Calculated properties

With GW (G₀W₀@PBEsol), we obtain for alpha-germanium(II) telluride (R3m) (pressure: 4.5 GPa) (remark: doubtful: the gap is so narrow that the bands may be crossed or inverted) a calculated bandgap energy of 0.09 eV. As measured, GeTe (distorted rock salt, R3m) at ambient pressure has a band gap of 0.6 eV.

With GW (G₀W₀@PBE), we obtain for zinc-blende InP (F-43m) a calculated minimum vertical band gap of 1.199 eV. As measured, InP (F-43m) has a band gap of 1.34 eV (zincblende, 298 K, direct).

Calculations on c-boron nitride (+2% equibiaxial strain in (111)) with PET-OMat-S (machine-learned potential) yield a volume per atom of 6.2 A^3/atom. Experimentally, unstrained BN (F-43m) has a volume of 5.91 Å³/atom (diffraction).

Calculations on gamma titanium monoaluminide with DFT (LDA) (remark: doubtful: it includes the strain energy of another functional's geometry) yield a ΔE_mix vs. Fm-3m Al and Fm-3m Ti of -450.4 meV atom⁻¹.

Calculations on ordered GaP0.5As0.5 (R-3m) (keeping the Al2PAs lattice) with GFN1-xTB (tight binding) yield a modulus of rigidity (Hill average) of 41.58 GPa, an E_VRH of 112.2 GPa, a single-crystal elastic constant C11 of 177.8 GPa, a single-crystal elastic constant C12 of 90.62 GPa, a single-crystal elastic constant C13 of 104.3 GPa and a single-crystal elastic constant C33 of 159.2 GPa.

Calculations on AuAg (P4/mmm) with DFT-PBEsol yield a calculated bandgap energy of 0.00 eV.

With DFT-PBEsol, we obtain for Sb4C3 (R-3m) a single-crystal elastic constant C33 of 77.48 GPa, a single-crystal elastic constant C44 of 23.37 GPa, a Hill-averaged Poisson ratio of 0.237, a longitudinal sound velocity vl (polycrystalline) of 4.101 km/s, a vt (polycrystal) of 2.408 km/s and a Debye characteristic temperature from elastic data of 301.5 K.

With DFT (r2SCAN), we obtain for hcp hafnium metal (P63/mmc) (remark: doubtful) a Fermi-surface average of vF of 4.255 10⁵ m/s.

With DFT (r2SCAN), we obtain for beta′-MgAg (+3% equibiaxial strain in (001)) an in-plane ρλ product of 9.323 10⁻¹⁶ Ω m², a ρλ along the c-axis of 9.302 10⁻¹⁶ Ω m² and an elastic strain energy of 7.698 meV atom⁻¹.

Calculations on HfWMoC3 (P3m1) with PW91 yield a density of states N(E) averaged over approximately EF ± 0.2 eV of 0.474 states/eV per atom.

Calculations on HfSiC2 (R3m) (+2.4% biaxial strain in the (0001) plane) with MACE-MPA-0 (machine-learned potential) yield a volume per atom of 13.9 A^3/atom.

With PET-OMAD-S (machine-learned potential), we obtain for Ga4PN3 (P-43m) a bulk modulus B of 141 GPa.

With DFT-PBEsol, we obtain for wurtzite CdS (P63mc) a density ρ of 4.832 g/cm^3, an average nearest-neighbor distance ⟨dNN⟩ of 2.525 Å, a lattice constant a of 4.130 Å, a unit-cell edge length c of 6.722 Å and an average of the 4 shortest interatomic distances from the Cd site of 2.526 Å. As measured, CdS (P63mc) has a density of 4.8 g/cm³ (Ag-activated scintillator) and a = 4.136, c = 6.714 Å (hexagonal, 300 K).

With DFT-PBEsol, we obtain for MgZn3Se4 (Cm) a mean nearest-neighbour (NN) distance of zinc for a coordination number of 4 of 2.455 Å and a mean nearest-neighbour (NN) distance of magnesium for a coordination number of 4 of 2.536 Å.

Calculations on ordered Zr0.5Hf0.5N (R-3m) (keeping the ZrTiN2 lattice) with PET-OMAD-S (machine-learned potential) yield a modulus of rigidity (Hill average) of 188.9 GPa, an E_VRH of 486.6 GPa, a single-crystal elastic constant C11 of 621.4 GPa, a single-crystal elastic constant C12 of 224.1 GPa, a single-crystal elastic constant C13 of 307.6 GPa and a single-crystal elastic constant C33 of 527.9 GPa.

With AM05, we obtain for B2 YMg a formation enthalpy of -0.10 eV/atom. As measured, it has a formation enthalpy of -25.3 kJ/mol (by calorimetry).

Calculations on NiAgRu2 (I4/mmm) with DFT-PBEsol yield a volume per atom of 13.4 A^3/atom.

With DFT (LDA), we obtain for IrPtAl2 (P4/mmm) a density of states N(E) averaged over approximately EF ± 0.2 eV of 0.223 states/eV per atom and a Fermi-surface average of vF of 9.099 10⁵ m/s.

Calculations on BeZnSeTe (R3m) (uniaxially strained by +3% along [0001]) with MACE-MPA-0 (machine-learned potential) yield a volume per atom of 23.7 A^3/atom.

Calculations on cubic double perovskite caesium silver indium bromide with DFT-PBEsol yield a modulus of rigidity (Hill average) of 10.95 GPa, an E_VRH of 29.16 GPa, a single-crystal elastic constant C11 of 46.09 GPa, a single-crystal elastic constant C12 of 20.16 GPa, a single-crystal elastic constant C44 of 9.78 GPa and a Hill-averaged Poisson ratio of 0.331.

Calculations on W2RhAl5 (P4/mmm) with PET-OMat-S (machine-learned potential) yield a single-crystal elastic constant C44 of 71.64 GPa, a Hill-averaged Poisson ratio of 0.312, a longitudinal sound velocity vl (polycrystalline) of 5.474 km/s, a vt (polycrystal) of 2.861 km/s and a Debye characteristic temperature from elastic data of 385.2 K.

With DFT-PBEsol, we obtain for ScCu2Al (Fm-3m) (keeping the ScCu2Ga lattice) a density of states N(E) averaged over approximately EF ± 0.2 eV of 0.385 states/eV per atom, a Fermi-surface average of vF of 5.637 10⁵ m/s, a modulus of rigidity (Hill average) of 56.38 GPa, an E_VRH of 147.3 GPa, a single-crystal elastic constant C11 of 173.3 GPa and a single-crystal elastic constant C12 of 103.0 GPa.

With PBE0@PBE, we obtain for rock-salt calcium monoselenide (Fm-3m) a calculated bandgap energy of 3.76 eV. In the lab, CaSe (Fm-3m) shows a band gap of 3.85 eV (NaCl type, single crystal, 2 K, indirect, X conduction band to Gamma valence band).

Calculations on B1 zirconium(IV) carbide (+0.75% equibiaxial strain in (001)) with DFT-PBEsol yield a ρλ along the c-axis of 32.69 10⁻¹⁶ Ω m², an elastic strain energy of 2.409 meV atom⁻¹ and a mean in-plane stress σ∥ (positive = tensile) of 3.999 GPa.